Computed values

DFT-LDA run on AgSb (I41/amd, tetragonal) finished: theoretical band gap = 0.00 eV
HSE06 hybrid DFT run on calcia (CaO), under +3% shear between [110] and [001] finished: theoretical band gap = 5.20 eV; vs expt.: unstrained CaO (NaCl type, Fm-3m): band gap = 7.0 eV (approximate value)
r²SCAN50 run on Cs2ZnPbCl6 (Fm-3m, cubic) finished: theoretical band gap = 6.20 eV
HSE06 hybrid DFT run on Ba2Bi2O2S3 (C2/m), -1.5% biaxial strain in the (100) plane finished: theoretical band gap = 2.32 eV
r2SCAN meta-GGA run on AgGaTe2O8 (C2/m, monoclinic), lattice parameters set to AgInTe2O8 values finished: theoretical band gap = 0.49 eV
HSE12s run on TiPtPd (P4/nmm, tetragonal) finished: theoretical band gap = 0.00 eV
HSE06 hybrid DFT run on InGaAl2P4 (P-42m, tetragonal), under uniaxial strain of +1.6% in the [001] direction finished: theoretical band gap = 2.25 eV
r2SCAN meta-GGA run on CsKBr2 (R-3m, rhombohedral), external pressure of 1 GPa finished: theoretical band gap = 5.05 eV
DSH run on AlBN2 (Pmc21) finished: theoretical band gap = 6.28 eV
LMBJ run on CdAlPSe (R3m, rhombohedral) finished: theoretical band gap = 2.43 eV
TASK run on magnesium thioaluminate (MgAl2S4) (P-42m, tetragonal) finished: theoretical band gap = 4.42 eV; vs expt.: MgAl2S4 (Pnma): band gap = 4.33 eV (single crystal, 13 K, optical absorption)
vdW-DF-cx run on Al3P2As (I-4m2, tetragonal), (001) biaxial strain, ε = +2% finished: theoretical band gap = 1.28 eV